DFT results

crystal; space group; system; functional; remark; result; lab value
hexagonal lanthanum oxide; -; -; r²SCAN; -; calculated band gap 4.24 eV; band gap = 5.8 eV (hexagonal)
GeSiO4; I-4; -; PBEsol; -; calculated band gap 4.75 eV; -
CsTlPb2F6; R3; +1% isotropic strain within the (0001) plane; PBE; -; volume 22.7 Å³ per atom; -
MgCd3SSe3; R3m; +1.8% shear deformation between [1-100] and [11-20]; PBEsol; -; calculated smallest direct gap 0.791 eV; -
MnCoNi6; Pmm2; uniaxial strain ∥ [010]: +2%; MEAM (force field); -; volume 11.3 Å³ per atom; -
trigonal tellurium; P3_121; -; CHGNet 0.3.0+D3(BJ) (machine-learned potential); without LO-TO splitting; highest zone-center phonon frequency 125 cm⁻¹; highest zone-centre phonon = 144 cm⁻¹ (crystalline tellurium (helical chains), Raman spectroscopy)
Ca2ZrTiO6; I4/m; -; PBEsol; -; "density 4.350 g/cm³; mean distance to the nearest neighbour 2.058 Å; lattice constant a 5.488 Å; lattice constant c 7.990 Å; mean distance from the Ca site to its 12 nearest neighbours 2.790 Å"; -
Ba2SrTi3O9; Pmm2; -; PBE; -; volume 13.1 Å³ per atom; -